DFT results

trigonal PtSe2 (P-3m1) by r2SCAN+rVV10, corrected for spin-orbit coupling -> formation energy -0.4 eV per atom
D023 ZrAl3 (I4/mmm) by PBE+D3 -> formation energy -0.5 eV per atom; vs lab value: formation enthalpy = -206 kJ/mol (at 298 K, by solution calorimetry)
tetragonal Cs2Ag2TiS4 (P42/mcm) by SCAN -> formation energy -1.2 eV per atom
Er2CdS4 (Fd-3m) by revPBE+D3 -> formation energy -1.7 eV per atom
defect chalcopyrite HgGa2S4 (I-4) by HSE06, corrected for spin-orbit coupling -> formation energy -0.7 eV per atom
wurtz-kesterite Li2ZnSnSe4 by rVV10 -> formation energy -0.8 eV per atom
hexagonal Y5Pb3 (P63/mcm) by DFT (PBE) -> formation energy -0.6 eV per atom; vs lab value: formation enthalpy = -0.672 eV per atom (give or take 0.037, by direct synthesis calorimetry)
hexagonal HoMnO3 (P63cm) by MS2 -> formation energy -2.9 eV per atom
tetragonal Pb4Ga4GeS12 (P-421c) by r2SCAN meta-GGA -> formation energy -0.7 eV per atom
orthorhombic perovskite NdScO3 by r2SCANh -> formation energy -3.8 eV per atom
monoclinic K3Ta2AsS11 (Cc) by BEEF-vdW -> formation energy -0.9 eV per atom
rock-salt AgCl (Fm-3m) by MS2 -> formation energy -0.4 eV per atom; vs lab value: formation enthalpy = -127 kJ/mol (cubic, 298 K)
tetragonal HfAg (P4/nmm) by r2SCAN, corrected for spin-orbit coupling -> formation energy -0.1 eV per atom
monoclinic Bi3O4Cl (C2/c) by DFT (PBE) -> formation energy -1.2 eV per atom
Ga4SnSe7 (Pc) by r2SCAN0 -> formation energy -0.7 eV per atom
alpha-KHF2 (I4/mcm) by DFT (PBE) -> formation energy -2.3 eV per atom; vs lab value: formation enthalpy = -221.72 kcal/mol (α, 298 K)